PBEsol predicts that rhombohedral Ta3Al2C3Si2 [R3m, rhombohedral] (+1.5% (10-10) biaxial strain) has a V/N of 13.0 Å^3/atom. PBE predicts that hexagonal Cs6NiCdO2 [P-6m2, hexagonal] (-0.5% (10-10) biaxial strain) has a V/N of 44.3 Å^3/atom. In experiments on Th2Ag (I4/mcm), the volume is 28.06 Å³/atom (diffraction). r2SCAN predicts that tetragonal Th2Ag [I4/mcm, tetragonal] has a V/N of 28.0 Å^3/atom. PBEsol gives rhombohedral HfSiC2 [R3m, rhombohedral] a V/N of 13.0 Å^3/atom. Experiment gives PtGe (Pnma) a volume of 16.14 Å³/atom (diffraction). LDA predicts that hexagonal PtGe [P6_3mc, hexagonal] has a V/N of 16.4 Å^3/atom. PBE gives hexagonal Pb5HgTe6 [P-6m2, hexagonal] a V/N of 42.4 Å^3/atom. As measured, CeRu2Si2 (I4/mmm) has a volume of 17.15 Å³/atom (diffraction). PBEsol gives tetragonal CeRu2Si2 [I4/mmm, tetragonal] a V/N of 16.6 Å^3/atom. rigid-ion Morse (force field) predicts that tetragonal ordered Ba0.5Sr0.5TiO3 [P4mm, tetragonal] (-0.8% (001) biaxial strain) (remark: doubtful) has a V/N of 12.4 Å^3/atom.